Q: What does PBEsol give for RbTiO(PO4) (Pna21)?
A: The bulk modulus is 85 GPa.

Measurements on CNb2Sn (P63/mmc) find a bulk modulus of 180 GPa (MAX phase).
Task: estimate the revPBE result for CNb2Sn MAX phase.
Answer: bulk modulus 155 GPa

Q: What does SCAN give for cubic perovskite BaO3Zr?
A: The bulk modulus is 161 GPa.

Task: estimate the PBE+D3 result for spinel-type C4HgK2N4.
Answer: bulk modulus 16 GPa

Measurements on B2HfO5 (P21/c) find a bulk modulus of 223 GPa (single crystal, synchrotron single-crystal X-ray diffraction in a diamond anvil cell).
Task: estimate the r2SCAN+D4 result for monoclinic B2HfO5 (P21/c).
Answer: bulk modulus 245 GPa

Measurements on PRe2 (Pnma) find a bulk modulus of 304 GPa (powder).
Q: What does HSE06 give for orthorhombic PRe2 (Pnma)?
A: The bulk modulus is 339 GPa.

Experiment gives ScAl3 (Pm-3m) a bulk modulus of 99 GPa (L1_2, 298 K).
Q: What does PBE0 give for L12 ScAl3 (Pm-3m)?
A: The bulk modulus is 94 GPa.

When CuBr (F-43m) is measured, the bulk modulus is 36.6 GPa (powder, high-pressure neutron diffraction).
Q: What does vdW-DF3-opt2 give for γ-CuBr (F-43m)?
A: The bulk modulus is 49 GPa.

In experiments on KNbO3 (orthorhombic, Amm2), the bulk modulus is 143 GPa (300 K, isothermal, Murnaghan fit to 12 GPa, high-pressure X-ray diffraction).
Task: estimate the HSE06 result for cubic KNbO3 (Pm-3m).
Answer: bulk modulus 202 GPa

In the lab, Cl3CsPb (Pm-3m) shows a bulk modulus of 20.5 GPa (cubic perovskite, 323 K, adiabatic, from single-crystal constants, pulse ultrasonic elastic constants).
Task: estimate the r2SCAN0 result for cubic Cl3CsPb.
Answer: bulk modulus 25 GPa

In experiments on AlNTi2 (P63/mmc), the bulk modulus is 169 GPa (MAX phase).
Task: estimate the vdW-DF3-opt2 result for hexagonal AlNTi2 (P63/mmc).
Answer: bulk modulus 161 GPa

Q: What does HSE06+D3 give for orthorhombic F3MnNa (Pnma)?
A: The bulk modulus is 68 GPa.